Simulation summary

rev-vdW-DF2 run on alpha-germanium selenide (space group Pnma, orthorhombic) finished: calculated E_g^dir = 0.880 eV; vs expt.: smallest direct gap = 1.21 eV (orthorhombic layered, 300 K, photoreflectance)
HSE run on GeSiO4 (space group P21), -1.2% biaxial strain in the (100) plane finished: calculated E_g^dir = 5.754 eV
r2SCAN+rVV10 run on CaSe₂ (space group I4/mmm, tetragonal), +1% uniaxial deformation along [001] finished: calculated E_g^dir = 0.816 eV
r2SCAN+D3(BJ) run on Ga₂AlSb₃ (space group Imm2, orthorhombic), uniaxial [100] strain of +3%, laterally clamped finished: calculated E_g^dir = 0.315 eV
HSE06@PBE run on CdHg₃Br₈ (space group P-42m, tetragonal) finished: calculated E_g^dir = 2.579 eV
GW (G₀W₀@PBE) run on zirconium titanate (ZrTiO₄) (space group I-4m2, tetragonal), (001)-plane biaxial strain: +1% finished: calculated E_g^dir = 3.965 eV; vs expt.: unstrained ZrTiO4 (alloy, Pbcn): band gap = 3.65 eV (diffuse reflectance at room temperature)
PBE0@PBE run on CaLaAlO₄ (space group I4mm, tetragonal), (110)-plane biaxial strain: +3% finished: calculated E_g^dir = 5.841 eV
HSE run on wurtzite boron phosphide (space group P6₃mc, hexagonal), uniaxial [11-20] strain of +3%, laterally clamped finished: calculated E_g^dir = 3.266 eV; vs expt.: BP (F-43m): smallest direct gap = 4.25 eV (film, photo- and electroreflectance)